Calculated properties

Calculations on In3Sn3ReSi2O9 (R3m) with r²SCANh yield a volume of 13.8 Å³/atom. Calculations on TaPtAl (F-43m) with HSE yield a volume of 18.2 Å³/atom. Calculations on Li3LaI6 (C2/m) with r²SCAN+rVV10 yield a volume of 34.8 Å³/atom. Calculations on Rb2LiFeF6 (Fm-3m) with r²SCAN yield a volume of 13.8 Å³/atom. In experiments on Rb2LiFeF6 (R-3m), the volume is 14.37 Å³/atom (diffraction). With r²SCAN, we obtain for Ba3LaAlGeO8 (P21/m) a volume of 16.0 Å³/atom. With HSE, we obtain for ZnSn2O3 (Cmc21) a volume of 17.9 Å³/atom. With HSE, we obtain for Ta2O5 (C2) a volume of 13.8 Å³/atom. When Ta2O5 (Pmmm) is measured, the volume is 12.73 Å³/atom (diffraction). Calculations on Rb14Cu12O13 (Pm-3m) with r²SCAN+U yield a volume of 21.4 Å³/atom. Calculations on In3O2 (I4/mmm) with GGA-PBEsol yield a volume of 18.0 Å³/atom. Calculations on Sc3ZnC (Pm-3m) with r²SCAN yield a volume of 18.1 Å³/atom. With GGA-PBEsol, we obtain for Zr2NbC2N (Immm) a volume of 11.8 Å³/atom. With r²SCAN, we obtain for LiLa2O2(AsO4) (C2) a volume of 14.0 Å³/atom. Calculations on Ti2Ni2In (P4/mbm) with r²SCAN yield a volume of 14.7 Å³/atom. Calculations on ruarsite (RuAsS) (P21/c) with HSE yield a volume of 15.9 Å³/atom. Calculations on LuGaO3 (P63/mmc) with r²SCAN yield a volume of 11.9 Å³/atom. Calculations on Li2CuSb (F-43m) with HSEsol yield a volume of 15.3 Å³/atom.